HSE06@PBE run on fluorite calcium fluoride finished: calculated VBM–CBM gap = 9.48 eV [experiment: band gap = 11.8 eV]
rigid-ion Morse (force field) run on Zn2ScAl3O8 (R-3m), +1.6% biaxial strain in the (0001) plane, other dimensions held finished: total energy per atom referenced to zero strain = 7.342 meV per atom, average of the two in-plane principal stresses (tension taken as positive) = 7.093 GPa
r2SCAN+D3(BJ) run on Ca2InTaO6 (P4/mmm, No. 123) finished: formation enthalpy = -2.80 eV per atom
PET-OMat-S (machine-learned potential) run on Au2CuSn3 (Cm), -2% biaxial strain in the (010) plane finished: V/N = 22.0 Å³/atom
GW (G₀W₀@PBE) run on InAlO3 (P63/mmc, No. 194) finished: calculated VBM–CBM gap = 4.08 eV
revPBE run on Fe2CoNi (I-4m2, No. 119) finished: net spin moment = 1.82 μB per atom
LDA run on PbNi2O3 (Cmmm, No. 65), at 2 GPa finished: calculated VBM–CBM gap = 0.00 eV
AM05 run on CuInO2 (P3m1) finished: V/N = 13.7 Å³/atom [experiment: CuInO2 (R-3m): volume = 13.60 Å³/atom (diffraction)]